Simulation summary

cubic Cs₃Sb [Fm3̄m, cubic], (111) surface plane by r2SCAN+rVV10 -> surface energy 0.24 J/m2
CaB₄O₇ [P4₁2₁2, tetragonal] by DFT-HSE06 -> volume 8.1 Å³/atom
ZrNb₃Fe₆Ga₂ [P3m1, trigonal] by DFT-r2SCAN -> formation energy -0.22 eV/atom
Rb6Co2O7 [P21/c] by DFT-r2SCAN -> volume 20.3 Å³/atom
Rb₄SeS₃ [Cmmm, orthorhombic] by DFT-HSE06 -> calculated band gap 2.39 eV
Ti₂WB₂C₂ [P6̄m2, hexagonal] by DFT-r2SCAN -> volume 9.5 Å³/atom
Cu5Sn2Ta2Te10 [P-4] by r2SCAN+rVV10 -> formation energy -0.26 eV/atom
TlNiInI₆ [P1̄, triclinic] by r2SCAN+U -> largest atomic moment 1.54 μB, magnetisation 0.00 T, lead of parallel spins over the best other order -1 meV per magnetic atom
In2RuMoSe6 [P-1] by r2SCAN+rVV10 -> formation energy -0.58 eV/atom
CuBe₂GaSe₄ [I4̄, tetragonal] by DFT-HSE06 -> calculated band gap 2.49 eV
B3 BeSe by DFT-r2SCAN -> net magnetic moment 0.00 μB/atom
Ru₂WO₆ [P2₁/c, monoclinic] by DFT-r2SCAN -> calculated band gap 0.00 eV
SrV₂O₅ [C2/c, monoclinic] by r2SCAN+U -> density 3.96 g/cm³, energy above competing phases 161 meV/atom
Zn₅N₃ [R3̄m, rhombohedral] by DFT-r2SCAN -> density 5.83 g/cm³, energy above competing phases 34 meV/atom, cohesive energy 2.71 eV/atom, states at Fermi level 0.15 per eV per atom
Co₄PdZn₅ [P2₁, monoclinic] by DFT-r2SCAN -> shear modulus 58 GPa, Young's modulus 155 GPa
ScVO₄ [P2₁/c, monoclinic] by DFT-HSE06 -> calculated least direct gap 4.73 eV; vs measured: ScVO4 (I41/amd): optical gap = 3.49 eV (77 K, lowest band of the luminescence excitation spectrum)
Y3SnB [Pm-3m] by r2SCAN+rVV10 -> volume 25.1 Å³/atom
Sr₃Ca₂HgO₆ [C2/m, monoclinic], spin-unpolarized by DFT-r2SCAN -> formation energy -2.60 eV/atom
Bi2Mg8Te5 [C2], (101) surface by r2SCAN+rVV10 -> surface energy 0.53 J/m2
Pt₂Ga₂Te₅ [P3̄m1, trigonal] by r2SCAN+rVV10 -> density 8.28 g/cm³, energy above competing phases 156 meV/atom, cohesive energy 3.72 eV/atom, states at Fermi level 0.39 per eV per atom
CsPbSn [I4̄2m, tetragonal] by DFT-HSE06 -> calculated least direct gap 0.83 eV, calculated band gap with spin-orbit coupling 0.49 eV
NiPd₁₁Tl₄H₃ [P4mm, tetragonal] by DFT-r2SCAN -> net magnetic moment 0.00 μB/atom
anhydrite II (CaSO₄) by DD-r2SCANH -> calculated band gap 10.54 eV
Mn2Ru2RhSn [P-3m1] by DFT-r2SCAN -> volume 14.6 Å³/atom
NiMoN2 [Amm2] by DFT-r2SCAN -> shear modulus 133 GPa, Young's modulus 347 GPa
Nb₅V₂N₈ [Cmcm, orthorhombic] by DFT-r2SCAN -> density 7.13 g/cm³, cohesive energy 6.56 eV/atom, states at Fermi level 0.232 per eV per atom
BaCaS2 [P63/mmc] by DFT-r2SCAN -> net magnetic moment 0.00 μB/atom
hexagonal FeGe [P6/mmm, hexagonal] by DFT-r2SCAN -> shear modulus 65 GPa, Young's modulus 165 GPa
NaTlBr₄ [P2₁2₁2₁, orthorhombic], (201) surface plane by r2SCAN+rVV10 (remark: perhaps lowered by a distortion) -> surface energy 0.19 J/m2
IrMo₃Te₅ [P31m, trigonal] by r2SCAN+rVV10 -> formation energy 0.04 eV/atom
CaFe2N3 [Cmc21], double counting: following, bands: pbesol, kelvin: 600 by PBEsol+DMFT at 600 K -> magnetic ions' share of the states at the poorer edge of the gap by DMFT, taken as 0 if there is no gap or a wide band sets it 0.00 %
V₂Mn₂C [P4/nmm, tetragonal], double counting: fixed, bands: pbesol, kelvin: 600 by PBEsol+DMFT at 600 K with a fixed double counting -> magnetic ions' share of the states at the poorer edge of the gap by DMFT, taken as 0 if there is no gap or a wide band sets it 0.00 %